Simulation summary

HSE06 gives CaH2O2 (space group P-3m1) a calculated lowest direct band-gap energy E_dir of 6.011 eV.
r2SCAN gives BaSrZr₂O₆ (barium strontium zirconium oxide) (space group No. 123) a calculated lowest direct band-gap energy E_dir of 4.076 eV.
PBE0@PBE gives GaAlO₃ (gallium aluminum oxide) (space group No. 148) (at 8 GPa) a calculated lowest direct band-gap energy E_dir of 6.694 eV. As measured, GaAlO3 (alloy, R-3c) has a band gap of 6.45 eV (film, XPS energy-loss onset).
HSE06@PBE gives HfSe₂ (hafnium diselenide) (space group No. 14) a calculated lowest direct band-gap energy E_dir of 1.692 eV. Experiment gives HfSe2 (1T, P-3m1) a smallest direct gap of 2.02 eV (reflectivity).
GW (G0W0 from PBE) predicts that Al3PAs2 (space group P3m1) (+1% biaxial strain in the (0001) plane, other dimensions held) has a calculated lowest direct band-gap energy E_dir of 2.904 eV.
PBE0 gives In₄SSeTe₂ (space group No. 156) (-3% biaxial strain in the (0001) plane) a calculated lowest direct band-gap energy E_dir of 1.645 eV.
GW (G0W0 from PBE) gives ZrPtS₄ (zirconium platinum sulfide) (space group No. 10) (+2% uniaxial strain along [001]) a calculated lowest direct band-gap energy E_dir of 1.330 eV.
PBE predicts that t-zirconia (+1.2% biaxial strain in the (001) plane) has a calculated lowest direct band-gap energy E_dir of 3.924 eV. Experimentally, ZrO2 (tetragonal, P42/nmc) has a smallest direct gap of 5.87 eV (film, nanostructure, 5 nm layers in Al2O3 nanolaminate, Al2O3 absorption subtracted, optical transmission and reflection).
HSE06 predicts that InNPSc (space group No. 156) (+1.5% biaxial strain in the (0001) plane) has a calculated lowest direct band-gap energy E_dir of 1.895 eV.
HSE06 predicts that Ge2ZrTiO6 (space group Fm-3m) has a calculated lowest direct band-gap energy E_dir of 2.867 eV.
SCAN gives 2H-SiC (space group P63mc) a calculated lowest direct band-gap energy E_dir of 4.427 eV. In the lab, SiC (3C, F-43m) shows a smallest direct gap of 6.0 eV (298 K).
HSE06 predicts that TaNbO₅ (tantalum niobium oxide) (space group No. 6) has a calculated lowest direct band-gap energy E_dir of 3.775 eV.
GW (G0W0 from LDA) predicts that HfSnO₄ (hafnium tin oxide) (space group No. 65) has a calculated lowest direct band-gap energy E_dir of 4.251 eV.
PBE predicts that an atomically thin sheet of ordered W₀.₅Mo₀.₅Se₂ has a calculated lowest direct band-gap energy E_dir of 1.463 eV.
GW (G0W0 from PBE) gives HgBrI (space group P-4m2) a calculated lowest direct band-gap energy E_dir of 1.664 eV. In the lab, HgBrI (alloy, Cmc21) shows a band gap of 2.7 eV (approximate absorption edge from UV-vis diffuse reflectance).
PBE0@PBE predicts that ordered Sn₀.₅Ge₀.₅O₂ (space group No. 150) (at 1 GPa) has a calculated lowest direct band-gap energy E_dir of 4.709 eV.